r²SCAN+U+rVV10 predicts that Cr1 O4 Th1 (space group I4_1/amd, no. 141) has a cell volume per atom of 14.4 Å³/atom. r2SCAN gives UHfTa2C4 (space group R-3m) a cell volume per atom of 12.3 Å³/atom. r²SCAN+U predicts that BaNi2O4 (space group P6322) has a cell volume per atom of 15.5 Å³/atom. r²SCAN+U predicts that lepidocrocite (iron(III) oxyhydroxide) (space group Cmc2_1, no. 36) has a cell volume per atom of 9.3 Å³/atom. As measured, it has a volume of 9.31 Å³/atom (diffraction). r2SCAN predicts that BaPd (space group Cmcm) has a cell volume per atom of 30.6 Å³/atom. r2SCAN predicts that Li1 O4 Tl1 Zn2 (space group I-42m, no. 121) has a cell volume per atom of 12.7 Å³/atom. r²SCAN+U predicts that CoVO3 (space group Pnma) has a cell volume per atom of 10.3 Å³/atom. r2SCAN predicts that Al2 Co2 Si1 (space group P-4c2, no. 116) has a cell volume per atom of 12.4 Å³/atom. PBE gives Eu1 H1 O2 (space group R-3m, no. 166) a cell volume per atom of 13.2 Å³/atom. r2SCAN predicts that Au6 Cu11 Na2 (space group R-3m, no. 166) has a cell volume per atom of 15.2 Å³/atom. r²SCAN+U gives VO (space group P-3m1) a cell volume per atom of 10.1 Å³/atom. Experimentally, VO (Fm-3m) has a volume of 8.74 Å³/atom (diffraction). r2SCAN gives Al2 Mg2 N4 Sr1 (space group Cm, no. 8) a cell volume per atom of 12.3 Å³/atom. PBE gives Re3Se4Cl (space group P-1) a cell volume per atom of 25.1 Å³/atom. r²SCAN+rVV10 predicts that layered LiCrO2 (space group R-3m) has a cell volume per atom of 8.6 Å³/atom. In experiments on it, the volume is 8.76 Å³/atom (diffraction). r2SCAN gives Cu1 F4 K1 (space group C2/m, no. 12) a cell volume per atom of 14.3 Å³/atom. r²SCAN+D4 gives SbH3 (space group P213) a cell volume per atom of 17.8 Å³/atom. PBE predicts that B2 Ir3 Sc1 (space group P-62m, no. 189) has a cell volume per atom of 13.3 Å³/atom. r²SCAN+rVV10 gives F5 Na1 O2 V2 (space group I4/mmm, no. 139) a cell volume per atom of 11.5 Å³/atom. r²SCAN+rVV10 gives Ba2CuO2I2 (space group C2/m) a cell volume per atom of 29.4 Å³/atom. PBE predicts that Cs3 I9 Lu2 (space group P-3m1, no. 164) has a cell volume per atom of 48.0 Å³/atom. r²SCAN+rVV10 predicts that Br5 Ir1 S1 (space group Cc, no. 9) has a cell volume per atom of 30.3 Å³/atom. r²SCAN0 predicts that vacancy-ordered double perovskite caesium hafnium chloride has a cell volume per atom of 32.0 Å³/atom. r2SCAN predicts that Be1 Ca1 O4 Si1 (space group P-1, no. 2) has a cell volume per atom of 10.9 Å³/atom. HSE06 predicts that Ba1 C4 Cu1 Rb1 (space group R3m, no. 160) has a cell volume per atom of 30.0 Å³/atom.